Ag9InSn2 (P-6m2) ((11-20) in-plane biaxial strain of -1.2%) was studied in PET-OMat-S (machine-learned potential), where its mean atomic volume equals 20 Å3/atom. Within PET-OMAD-S (machine-learned potential), GaAl2BN4 (P3m1) is found to have a mean atomic volume of 10 Å3/atom. Within PET-MAD-S 1.6 (machine-learned potential), TaW3Si8 (C2/m) (+1% [100] uniaxial strain) is found to have a mean atomic volume of 14 Å3/atom. Within PBE, Li4GaBSb2 (R-3m) (P = 1.5 GPa) is found to have a mean atomic volume of 17 Å3/atom. MnFe2Co2 (Imm2) (-3% [100] uniaxial strain) was studied in MEAM (force field), where its mean atomic volume equals 12 Å3/atom. SnSiO3 (P2/c) was studied in PBEsol, where its mean atomic volume equals 13 Å3/atom. Pt5InP (P4/mmm) (+1% biaxial strain in the (110) plane) was studied in PET-MAD-S 1.6 (machine-learned potential), where its mean atomic volume equals 16 Å3/atom. Within SevenNet-l3i5 (machine-learned potential), PbHfO3 (lead hafnate) (I4/mcm) is found to have a mean atomic volume of 14 Å3/atom. Measurements on PbHfO3 (Pbam) find a volume of 14.12 Å³/atom (diffraction). Within PET-OMAD-S (machine-learned potential), PbGe7 (P3m1) (P = 3 GPa) is found to have a mean atomic volume of 24 Å3/atom. Within PBE+U, Eu2MgSi2O7 (P-421m) is found to have a mean atomic volume of 14 Å3/atom. When it is measured, the volume is 13.84 Å³/atom (293 K, diffraction). PdCo (R-3m) was studied in vdW-DF-cx (remark: not the ground state), where its mean atomic volume equals 13 Å3/atom. TaWSe4 (P-6m2) (-1% uniaxial strain along [11-20]) was studied in PBE+D3(BJ), where its mean atomic volume equals 20 Å3/atom. Within MACE-MPA-0 (machine-learned potential), ScAl3O6 (Pm) is found to have a mean atomic volume of 11 Å3/atom. PdNi7 (Pmmm) was studied in PBE, where its mean atomic volume equals 12 Å3/atom. Within PBE, HfZr2TiO8 (Pm) ((001) in-plane biaxial strain of +3%) is found to have a mean atomic volume of 20 Å3/atom. Within RPBE+D3, GaAlP2 (P-4m2) is found to have a mean atomic volume of 21 Å3/atom.